Computed values

[PBEsol] CrTiP (space group P-62m): lattice constant a = 6.344 Å, lattice constant c = 3.200 Å, density = 5.843 g/cm³, mean distance to the nearest neighbour = 2.379 Å; vs experiment: a = 6.4, c = 3.29 Å (diffraction)
[PBEsol] stishovite (SiO2), at 8 GPa: lattice constant a = 4.151 Å, lattice constant c = 2.669 Å, density = 4.339 g/cm³, mean distance to the nearest neighbour = 1.758 Å, shortest distance from O to its first shell of neighbours = 1.758 Å, longest distance from O to its first shell of neighbours = 1.790 Å; vs experiment: SiO2 (P42/mnm) at ambient pressure: a = 4.181, c = 2.667 Å (300 K, diffraction); SiO2 (stishovite, P42/mnm) at ambient pressure: density 4.28 g/cm³ (298 K, crystallographic)
[PBEsol] BaPI (space group Cc), -2.4% biaxial strain in the (100) plane: lattice constant a = 10.01 Å, lattice constant b = 4.815 Å, lattice constant c = 9.189 Å, density = 4.783 g/cm³, mean distance to the nearest neighbour = 2.843 Å, shortest distance from Ba to its first shell of neighbours = 3.271 Å
[PBE] rhombohedral FeBiO3, -0.8% uniaxial strain along [0001] (remark: not the ground state): lattice constant a = 5.566 Å, lattice constant c = 13.74 Å, density = 8.458 g/cm³, mean distance to the nearest neighbour = 2.057 Å, shortest distance from O to its first shell of neighbours = 1.981 Å, longest distance from O to its first shell of neighbours = 2.044 Å; vs experiment: unstrained FeBiO3 (rhombohedral R3c): density 8.33 g/cm³ (powder, X-ray density, XRD Rietveld); unstrained FeBiO3 (R3c): a = 5.58, c = 13.857 Å (powder X-ray diffraction)
[PBE] Ni4FeYSe8 (space group F-43m), at 3 GPa: lattice constant a = 10.37 Å, density = 6.018 g/cm³, mean distance to the nearest neighbour = 2.437 Å, shortest distance from Fe to its first shell of neighbours = 2.424 Å, longest distance from Fe to its first shell of neighbours = 2.424 Å, change in volume = -3.934 %
[PBE] ZrBaO2 (space group R3m), -3% uniaxial strain along [0001]: lattice constant a = 3.762 Å, lattice constant c = 20.12 Å, density = 5.264 g/cm³, mean distance to the nearest neighbour = 2.178 Å, shortest distance from Ba to its first shell of neighbours = 2.626 Å, longest distance from Ba to its first shell of neighbours = 2.626 Å
[PBE] Sn2ScKO6 (space group Pmm2), +0.75% biaxial strain in the (010) plane: lattice constant a = 3.476 Å, lattice constant b = 7.786 Å, lattice constant c = 5.251 Å, density = 4.878 g/cm³, mean distance to the nearest neighbour = 2.102 Å, shortest distance from Sn to its first shell of neighbours = 1.992 Å
[PBEsol] Ba2CoSe2O6Cl2 (space group Pnnm), -0.5% uniaxial strain along [010]: lattice constant a = 6.783 Å, lattice constant b = 12.44 Å, lattice constant c = 5.348 Å, density = 4.846 g/cm³, mean distance to the nearest neighbour = 2.015 Å, shortest distance from Co to its first shell of neighbours = 2.035 Å; vs experiment: Ba2CoSe2O6Cl2 (Pnnm): a = 6.763, b = 12.645, c = 5.387 Å (293 K, diffraction, on the paper's own axes)
[rev-vdW-DF2] GeBi2Sb2Te7 (space group P-3m1), +1% biaxial strain in the (0001) plane: lattice constant a = 4.394 Å, lattice constant c = 23.65 Å, density = 6.833 g/cm³, mean distance to the nearest neighbour = 3.071 Å, shortest distance from Ge to its first shell of neighbours = 3.030 Å, longest distance from Ge to its first shell of neighbours = 3.030 Å
[PBE] WTaSi4 (space group C2/m): lattice constant a = 8.652 Å, lattice constant b = 3.256 Å, lattice constant c = 6.516 Å, density = 9.313 g/cm³, mean distance to the nearest neighbour = 2.649 Å, β of the conventional cell = 112.0 °
[PBEsol] double perovskite NbYBa2O6: lattice constant a = 8.409 Å, density = 6.171 g/cm³, mean distance to the nearest neighbour = 2.208 Å, shortest distance from O to its first shell of neighbours = 1.988 Å, longest distance from O to its first shell of neighbours = 2.216 Å; vs experiment: a = 8.436 Å, density 6.11 g/cm³
[r2SCAN] BiSnSbSe4 (space group R3m), +2% uniaxial strain along [0001]: lattice constant a = 4.069 Å, lattice constant c = 40.35 Å, density = 6.591 g/cm³, mean distance to the nearest neighbour = 2.830 Å, shortest distance from Se to its first shell of neighbours = 2.788 Å, longest distance from Se to its first shell of neighbours = 3.577 Å
[PBEsol] ordered ZnS0.5Se0.5 (space group P3m1), -0.5% uniaxial strain along [0001]: lattice constant a = 3.890 Å, lattice constant c = 19.00 Å, density = 4.838 g/cm³, mean distance to the nearest neighbour = 2.360 Å, shortest distance from S to its first shell of neighbours = 2.312 Å, longest distance from S to its first shell of neighbours = 2.357 Å
[PBEsol] CdNiO4 (space group Imma), at 9 GPa: lattice constant a = 5.119 Å, lattice constant b = 5.823 Å, lattice constant c = 9.626 Å, density = 5.442 g/cm³, mean distance to the nearest neighbour = 1.732 Å
[PBE] AuKO2 (space group Cmcm): lattice constant a = 4.516 Å, lattice constant b = 12.02 Å, lattice constant c = 6.071 Å, density = 5.404 g/cm³, mean distance to the nearest neighbour = 2.198 Å, shortest distance from K to its first shell of neighbours = 2.715 Å; vs experiment: AuKO2 (Pmmm): density 7.06 g/cm³ (X-ray powder diffraction)
[PBE] HfSiO4 (space group Cmmm): lattice constant a = 6.388 Å, lattice constant b = 6.580 Å, lattice constant c = 2.974 Å, density = 7.188 g/cm³, mean distance to the nearest neighbour = 1.863 Å; vs experiment: HfSiO4 (hafnon, zircon type, I41/amd): density 7 g/cm³